## CuMoF5 [P-1]
r²SCAN+U results
net spin moment: 0.3 μ_B/atom

## beta-SnSe [Cmcm]
r²SCAN+rVV10 results
net spin moment: 0.0 μ_B/atom

## Fe4CoPt3 [P4/mmm]
r²SCAN results
density: 13.47 g cm⁻³
energy relative to competing phases: 58 meV per atom
E_coh: 5.31 eV per atom
density of states at the Fermi level: 0.85 per eV per atom

## ScAlZrSe5 [P63mc]
r²SCAN+rVV10 results
atomic volume: 24 A^3/atom

## Ti3Ta2Fe10Sn5 [I4/mmm], double counting: fixed, bands: r2scan, kelvin: 600
r²SCAN+DMFT at 600 K with a fixed double counting, paramagnetic results
band gap of the paramagnetic state from DMFT: 0.0 eV
maximum persistent local magnetic moment along one axis in the paramagnetic state (DMFT): 0.56 μ_B
largest single-axis instantaneous local moment from dynamical mean-field theory: 1.74 μ_B

## FeCoAs2 [Cm]
r²SCAN results
net spin moment: 0.0 μ_B/atom

## Co2BPSe6 [Pmn21]
r²SCAN+rVV10 results
atomic volume: 18 A^3/atom

## Zn3ZrO5 [Pca21]
r²SCAN results
net spin moment: 0.0 μ_B/atom

## Mn2RhPt(012) surface [Pmmm]
r²SCAN results
surface energy σ: 1.9 J m⁻²

## bismite (bismuth oxide)
r²SCAN results
bulk modulus: 54 GPa
lab value: bulk modulus 85.4 GPa (alpha, monoclinic, powder, 300 K, high-pressure synchrotron XRD)

## Co3MnSe4 [P4/nmm]
r²SCAN+rVV10 results
E_f: -0.4 eV per atom

## PrCuO3 [R-3c]
HSE results
remark: 4f levels left out
calculated minimum direct energy gap: 2.36 eV